With r2SCAN, we obtain for Ti2S (space group P63/mmc) a calculated band gap Eg of 0.00 eV. As measured, Ti2S (Pnnm) has a band gap of 0 eV (metallic, no gap).
Calculations on hafnium digermanide (space group P6/mmm) with WC (remark: doubtful: it includes the strain energy of another functional's geometry) yield a formation enthalpy of -0.02 eV per atom.
Calculations on B2 AuTi (space group Pm-3m) (at 2.5 GPa) with HSEsol (remark: doubtful) yield a magnetization M of 0.67 Bohr magnetons per atom.
Calculations on yttrium oxytelluride (space group I4/mmm) (+2% biaxial strain in the (110) plane) with vdW-DF-cx (remark: doubtful) yield an electron band mass of 1.87 m_0.
Calculations on Pb3MgS4 (space group P4/mmm) (+1% biaxial strain in the (001) plane) with MACE-MPA-0 (machine-learned potential) yield an energy relative to the unstrained structure of 1.796 meV per atom and a mean in-plane stress σ∥ (positive = tensile) of 1.106 GPa.
With HSE06, we obtain for TiTa2Si3C6 (space group P3m1) (+3% biaxial strain in the (11-20) plane, other dimensions held) an energy relative to the unstrained structure of 32.19 meV per atom and a mean in-plane stress σ∥ (positive = tensile) of 13.59 GPa.
With r2SCAN+D3(BJ), we obtain for GeH3F2NOS (space group P-1) (at 0.5 GPa) an average volume per atom of 12.9 Å³ per atom.
With r2SCAN, we obtain for ZrSc4O (space group C2/c) an average volume per atom of 19.9 Å³ per atom.
Calculations on Pt2V2TiTa3 (space group I4mm) with HSE06 yield an average DOS within approximately ±0.2 eV of the Fermi level of 0.647 states/eV per atom.
Calculations on Al6ScBAs8 (space group P3m1) with SevenNet-l3i5 (machine-learned potential) yield an elastic tensor component C44 of 18.44 GPa, a Poisson's ratio (Hill) of 0.344, a polycrystalline longitudinal elastic wave velocity vl of 5.136 km/s, an aggregate shear-wave velocity VS of 2.502 km/s and a Debye temperature ΘD from the average sound velocity of 294.4 K.
With HSE06, we obtain for Fe3LaSr2O9 (space group P-3m1) (-1% biaxial strain in the (0001) plane) a highest spin moment of any atom of 3.891 μB. Experiment gives unstrained Fe3LaSr2O9 (phase not stated) an ordered moment of 2.8 μB (for Fe, Fe5+ site, charge-ordered state, approximate, neutron diffraction).
Calculations on Al4GaSc3N8 (space group Cm) with MS-B86bl yield a calculated minimum direct energy gap of 3.492 eV.
With PET-OMAD-S (machine-learned potential), we obtain for In5AlP4Sb2 (space group Cm) (remark: without LO-TO splitting) an ω_max(Γ) of 405 cm^-1.
Calculations on C6H6N2OS2 (space group P21) (at 1 GPa) with rVV10 (remark: without LO-TO splitting) yield an ω_max(Γ) of 3400 cm^-1.
With HSEsol, we obtain for tantalum diselenide (space group R-3m) (+2.4% uniaxial strain along [1-100]) a calculated band gap Eg of 0.00 eV. As measured, unstrained TaSe2 (2H, P63/mmc) has a band gap of 0 eV (a metal, no gap).
Calculations on Zn2PbO3 (space group Immm) (at 2.5 GPa) with r2SCAN yield an electron band mass of 0.86 m_0.
Calculations on Ni2Se3 (space group R-3) (-1% biaxial strain in the (0001) plane) with PBEsol+DMFT yield a calculated band gap Eg of 0.00 eV.
Calculations on ZnCdGeSe4 (space group I-4) (-3% biaxial strain in the (001) plane) with TPSS yield a calculated band gap Eg of 1.07 eV.
With PBEsol, we obtain for MgPb2SbP (space group Cmc21) (remark: doubtful: the gap is so narrow that the bands may be inverted) a directionally averaged hole effective mass (harmonic mean) of 0.141 m_0.
With GLLB-SC, we obtain for CaIrO3-type alumina (space group Cmcm) (at 3 GPa) a calculated minimum direct energy gap of 8.100 eV. As measured, Al2O3 (α, R-3c) at ambient pressure has a band gap of 8.8 eV (300 K).
With PBEsol, we obtain for UIr3B2 (space group P6/mmm) (+1.5% uniaxial strain along [0001]) a ⟨ε⊥⟩ of -0.495 %.
With GFN1-xTB (tight binding), we obtain for tetradymite-type Bi2Te2Se an average volume per atom of 28.5 Å³ per atom.
With GAM, we obtain for TaTl2RbSe4 (space group I-42m) a formation enthalpy of -0.65 eV per atom.
With HSE06, we obtain for FeSnH (space group Pmma) an average DOS within approximately ±0.2 eV of the Fermi level of 0.198 states/eV per atom, a spin polarization P close to the Fermi level of 10.73 % and a highest spin moment of any atom of 2.061 μB.
With PBEsol, we obtain for BiNaRb2 (space group P63/mmc) (on the lattice of K2NaBi) a bulk modulus of 18 GPa.
With PBEsol, we obtain for KTlS (space group Pnma) (remark: without LO-TO splitting) an ω_max(Γ) of 227 cm^-1.
Calculations on Al4Ga2P3As3 (space group Pm) (-1% biaxial strain in the (001) plane) with r2SCAN yield a unit-cell parameter a of 6.752 Å, a b lattice parameter of 3.899 Å, a cell parameter along the c axis of 9.693 Å, a mass per unit volume of 3.678 g/cm^3, a mean NN distance of 2.378 Å and a shortest Al–neighbor distance in the first coordination shell of 2.356 Å.
With SevenNet-l3i5 (machine-learned potential), we obtain for AuCuCe2O2S2 (space group P21/m) a formation enthalpy of -1.88 eV per atom.
With LDA, we obtain for NiInCo4 (space group P-6m2) a lowest optical-branch frequency at the BZ center (negative for an imaginary mode) of 69.33 cm^-1.
Calculations on PbGa3Ba4 (space group Pmm2) with PBEsol yield an average DOS within approximately ±0.2 eV of the Fermi level of 1.060 states/eV per atom.
Calculations on CoMnCaBaO5 (space group I4/mmm) (+2% uniaxial strain along [001]) with PBEsol yield an average DOS within approximately ±0.4 eV of the Fermi level of 0.463 states/eV per atom, a spin polarization P close to the Fermi level of -37.58 % and a highest spin moment of any atom of 2.995 μB.
Calculations on anatase HfO2 (space group I41/amd) with HSE06@PBE yield a calculated minimum direct energy gap of 6.559 eV. In experiments on HfO2 (monoclinic, P21/c), the smallest direct gap is 5.61 eV (powder, 300 K, diffuse reflectance).